Computed values

Calculations on Cs₂AgRhH₆ (space group P-3m1) with hybrid DFT (HSE06) yield a calculated VBM–CBM gap of 3.69 eV. With hybrid DFT (HSE06), we obtain for Al₅PSb₄ (space group Imm2) a calculated VBM–CBM gap of 1.40 eV. With HSEsol, we obtain for SrCuCl₄ (space group I4/mcm) (remark: not the ground state) a calculated VBM–CBM gap of 2.20 eV. With evGW0@r2SCAN, we obtain for SICl (space group P1) (on the lattice of SeICl) a calculated VBM–CBM gap of 3.37 eV. Calculations on Na₂K₃Br₅ (space group C2/m) with rev-vdW-DF2 yield a calculated VBM–CBM gap of 4.14 eV. With hybrid DFT (HSE06), we obtain for Cd₄MgTe₅ (space group Imm2) a calculated VBM–CBM gap of 1.83 eV. With hybrid DFT (HSE06), we obtain for Ge₃S₅Te (space group P31m) a calculated VBM–CBM gap of 0.80 eV. Calculations on lithium iodate (space group Pmn2₁) with evGW0@r2SCAN yield a calculated VBM–CBM gap of 4.90 eV. In the lab, LiIO3 (P63) shows a band gap of 4.37 eV (298 K). Calculations on strontium sulphide (space group R3m) with evGW0@PBEsol yield a calculated VBM–CBM gap of 4.09 eV. Measurements on SrS (rock salt, Fm-3m) find a band gap of 4.3 eV (indirect). With DFT (PBEsol), we obtain for ScCuSi (space group P-62m) a calculated VBM–CBM gap of 0.00 eV. With HSE06+D3(BJ), we obtain for PtSe₂I₆ (space group P-1) a calculated VBM–CBM gap of 1.20 eV. With WC, we obtain for SrRh2P2 (space group I4/mmm) a calculated VBM–CBM gap of 0.00 eV. Calculations on LaFe₂P₂ (space group I4/mmm) (at 6 gigapascals) with DFT (PBEsol) yield a calculated VBM–CBM gap of 0.00 eV. Experiment gives LaFe2P2 (I4/mmm) at ambient pressure a band gap of 0 eV (a metal, no gap). Calculations on Sc₃Ti₃W₂Zn₄ (space group I4/mmm) with PBEsol+DMFT yield a calculated VBM–CBM gap of 0.00 eV. With DFT (r2SCAN), we obtain for BeCa₂O₃ (space group Imm2) a calculated VBM–CBM gap of 3.12 eV. With HISS, we obtain for Ti₅Si (space group R32) a calculated VBM–CBM gap of 0.00 eV. With hybrid DFT (HSE06), we obtain for CaGeF6 (space group Fm-3m) a calculated VBM–CBM gap of 8.76 eV. Calculations on Ti₂CAs (space group R-3m) with HSE03 yield a calculated VBM–CBM gap of 0.00 eV. Calculations on RhAsSe (space group P2₁3) ((111) in-plane biaxial strain of -1.5%) with hybrid DFT (HSE06) yield a calculated VBM–CBM gap of 1.47 eV. Calculations on Ga₃AlAsBi₃ (space group Pmm2) with hybrid DFT (HSE06) yield a calculated VBM–CBM gap of 0.00 eV. With rev-vdW-DF2, we obtain for 2H-molybdenum ditelluride a calculated VBM–CBM gap of 0.73 eV. Experimentally, it has a band gap of 1.0 eV (2H). Calculations on Ta2Nb2CN3 (space group Pmm2) with vdW-DF-cx yield a calculated VBM–CBM gap of 0.00 eV. Calculations on cuprite copper(I) oxide ((111) in-plane biaxial strain of +3%) with DFT (r2SCAN) yield a calculated VBM–CBM gap of 0.70 eV. In experiments on unstrained Cu2O (Pn-3m), the band gap is 2.17 eV (0 K, direct). With hybrid DFT (HSE06), we obtain for GeSi₃ (space group P3m1) a calculated VBM–CBM gap of 0.96 eV. Calculations on BiSbS2F2 (space group Pmn21) with DD-r2SCANH yield a calculated VBM–CBM gap of 2.60 eV. With DD-r2SCANH, we obtain for AlGaSe₄ (space group P1) a calculated VBM–CBM gap of 2.06 eV. Calculations on Ag₂VPO₆ (space group C2/m) with GLLB-SC yield a calculated VBM–CBM gap of 3.24 eV. With mTASK, we obtain for Sc₃InN₄ (space group Pm-3m) (ε_[111] = -1%, uniaxial) a calculated VBM–CBM gap of 1.31 eV. With MVS, we obtain for calcium peroxide (space group Cmcm) a calculated VBM–CBM gap of 2.93 eV. Calculations on In₃BP₃Sb (space group Amm2) with r2SCAN0 yield a calculated VBM–CBM gap of 1.83 eV. With hybrid DFT (HSE06), we obtain for MgAg3 (space group P63/mmc) a calculated VBM–CBM gap of 0.00 eV. Calculations on Zr₂B (space group R3m) with hybrid DFT (HSE06) yield a calculated VBM–CBM gap of 0.00 eV.